Calculated properties

According to DFT (r2SCAN), orthorhombic Ti$_{12}$CO$_3$N$_2$ [Cmm2] (under 2.5 GPa) has a cell parameter a of 6.969 Å, a b-axis length of 6.978 Å, a cell length c of 9.040 Å, a ρ of 5.004 g cm⁻³, an average nearest-neighbour interatomic distance of 2.053 Å and a smallest first-neighbour distance of titanium of 2.029 Å.
According to hybrid DFT (HSE06), ZrTaTi2V2Ru2 [P-4m2] has a density of states N(E) averaged over approximately E$_F$ ± 0.4 eV of 0.392 states/eV per atom and a highest spin magnetic moment among all atomic sites of 2.426 μ_B.
At the DFT (r2SCAN) level, trigonal PdAg$_2$Cu$_3$Sn$_6$ [P3m1] (uniaxial strain ε = -1% along [0001]) shows a mean transverse strain ε$_{trans}$ of 0.285 %.
At the DFT (r2SCAN) level, tetragonal Pt$_5$CuP [P4/mmm] (biaxially strained by -1.5% in the (001) plane) shows a cell parameter a of 3.814 Å, a cell length c of 7.055 Å, a ρ of 17.31 g cm⁻³, an average nearest-neighbour interatomic distance of 2.498 Å, a smallest first-neighbour distance of copper of 2.697 Å and a first-shell Cu bond distance (max.) of 2.793 Å.
According to DFT (LDA), tetragonal UPSe [P4/nmm] has an atomic volume of 19.3 Å³/atom. In experiments on it, the volume is 21.30 Å³/atom (diffraction).
According to AM05, CaAlBr6 [Fm-3m] has an E$_f$ of -1.33 eV/atom.
According to hybrid DFT (HSE06), rhombohedral CsCl$_3$ [R$\bar{3}$m] has a calculated minimum direct band gap of 4.433 eV.
At the DFT (r2SCAN) level, TaWMo4CuIr [Pmm2] (+3% biaxial strain in the (010) plane) shows a calculated electronic band gap of 0.00 eV.
At the PET-MAD-S 1.6+D3(BJ) (machine-learned potential) level, cubic zinc peroxide (ZnO$_2$) [Pa$\bar{3}$] (uniaxial strain ε = +3% along [111]) shows an atomic volume of 9.7 Å³/atom.
According to HSE12, TiNi4S4 [I-42m] has a density of states N(E) averaged over approximately E$_F$ ± 0.2 eV of 0.419 states/eV per atom.
According to Stillinger-Weber (force field), Cd3HgZn4Te8 [R3m] has a second-order elastic constant C$_{44}$ of 15.89 GPa, a Poisson's ratio (Voigt–Reuss–Hill average) of 0.322, a longitudinal sound velocity v$_l$ (polycrystalline) of 3.496 km/s, a polycrystalline transverse sound velocity of 1.792 km/s and an elastic-constant Debye temperature T$_D$ of 190.3 K.
According to DFT (r2SCAN), NbIr2Co [P4/mmm] has a calculated electronic band gap of 0.00 eV.
According to hybrid DFT (HSE06), tetragonal CaPbTe$_2$ [P4/mmm] has a calculated electronic band gap of 1.36 eV.
According to QSGW, rhombohedral Al$_6$Si$_5$ [R$\bar{3}$c] (uniaxial strain ε = +1% along [0001]) has a calculated minimum direct band gap of 1.297 eV.
At the DFT (r2SCAN) level, theta-dinickel silicide shows a density of states N(E) averaged over approximately E$_F$ ± 0.2 eV of 0.534 states/eV per atom.
According to r2SCAN+rVV10, C6H3Cl3 [C2/c] has a hole conductivity effective mass (directional harmonic mean) of 1.889 m_0.
At the DFT (r2SCAN) level, tetragonal SrCuZnGe$_2$ [I$\bar{4}$m2] shows an incompressibility of 73 GPa.
At the LAK level, orthorhombic PbSi$_2$Ge$_3$ [C222] (remark: doubtful: it includes the strain energy of another functional's geometry) shows an E$_f$ of 0.20 eV/atom.
According to evGW0@r2SCAN, trigonal Ga$_2$AlN$_3$ [P3m1] (biaxially strained by -1% in the (0001) plane) has a calculated minimum direct band gap of 4.255 eV. Experimentally, Ga2AlN3 (alloy, P63mc) has a band gap of 4.09 eV (film, photoluminescence peak).
According to DFT-PBEsol, rhombohedral CdZn$_4$S$_2$Se$_3$ [R3m] (biaxially strained by +1.2% in the (0001) plane) has an atomic volume of 22.6 Å³/atom.
According to PET-OMat-S (machine-learned potential), tetragonal Ta$_4$Ru$_5$ [I4/mmm] has an atomic volume of 15.9 Å³/atom.
According to PET-MAD-S 1.6 (machine-learned potential), Cs₄RbKSb₂ [P6̄m2, no. 187] has a G$_{VRH}$ of 7.45 GPa, a VRH Young's modulus of 17.99 GPa, a second-order elastic constant C$_{11}$ of 24.12 GPa, a second-order elastic constant C$_{12}$ of 6.32 GPa, a second-order elastic constant C$_{13}$ of 3.65 GPa and a second-order elastic constant C$_{33}$ of 18.10 GPa.
According to PET-OMat-S (machine-learned potential), MnRu3 [Pmmn] (+2.4% biaxial strain in the (001) plane) has an atomic volume of 13.6 Å³/atom.
At the DFT (r2SCAN) level, orthorhombic Sr$_4$AgCu$_3$ [Pmm2] (uniaxial strain ε = -1% along [100]) shows a cell parameter a of 4.410 Å, a b-axis length of 4.514 Å, a cell length c of 11.69 Å, a ρ of 4.632 g cm⁻³, an average nearest-neighbour interatomic distance of 2.896 Å and a smallest first-neighbour distance of copper of 2.540 Å.